Calculated properties

Within WC, NiSe in R3m (remark: doubtful: it includes the strain energy of another functional's geometry) is found to have an energy of formation of -0.33 eV/atom. In experiments on NiSe (phase not stated), the formation enthalpy is -14.1 kcal/mol, or -0.306 eV/atom (298 K).

A two-dimensional crystal of WTe2 (bilayer, 180° twist, Te on top of Te) was studied in hybrid DFT (HSE06), where its calculated smallest direct gap equals 1.664 eV.

Within DFT (PBE), Hf2Ti2CN in I-4m2, tetragonal (SL with (m, n) = (1, 1)) is found to have a density of states within about 0.4 eV of the Fermi level of 0.543 states/eV per atom.

Na6BiP in P-3m1, trigonal (SL with (m, n) = (2, 2)) was studied in DFT (PBEsol), where its volume equals 26.8 Å³/atom.

Within DFT (r2SCAN), La2ScAlO6 in P4/mmm (2 + 2 superlattice) is found to have a mean electron mass of 0.65 m_e.

Within DFT (LDA), Nb6IrAu in P-4m2, tetragonal (SL with (m, n) = (2, 2)) is found to have a density of states within about 0.4 eV of the Fermi level of 0.933 states/eV per atom.

Fe2Pt4CuNi in P4/mmm, tetragonal (SL with (m, n) = (1, 1)) was studied in EAM (force field) (remark: not the ground state), where its volume equals 12.8 Å³/atom.

Within DFT (LDA), 1T-TiSe2 is found to have a density of states within about 0.4 eV of the Fermi level of 0.343 states/eV per atom.

Within DFT (PBE), Be4CuMg in F-43m is found to have a density of 3.367 g/cm³, a mean distance to the nearest neighbour of 2.322 Å, a lattice constant a of 6.253 Å and a mean distance from Mg to its 16 nearest neighbours of 2.623 Å.

SnHfO4 in Cmmm was studied in DFT (PBE), where its hole mass (harmonic mean over directions) equals 1.738 m_e.

Within LAK, AlB2-type TiB2 is found to have a volume of 8.7 Å³/atom. When it is measured, the volume is 8.55 Å³/atom (diffraction).

SrLaGe4 in P6/mmm, hexagonal (SL with (m, n) = (1, 1)) was studied in DFT (PBE), where its density of states within about 0.4 eV of the Fermi level equals 0.493 states/eV per atom.

Within DFT (PBEsol), Bi2FeRuO6 in R3, rhombohedral (SL with (m, n) = (1, 1)) is found to have a net moment of 0.39 μB/atom.

Within r2SCAN+rVV10, a two-dimensional crystal of WS2 (bilayer, parallel stacking, S over S) is found to have a calculated band gap of 1.77 eV.

Within DFT (r2SCAN), TaNb5C3N3 in P31m, trigonal (SL with (m, n) = (1, 1)) is found to have an energy of formation of -1.00 eV/atom.

Within HSE06@PBE, a sheet of InS (two layers, turned 180°, S over a hollow) is found to have an ionization energy of 6.52 eV.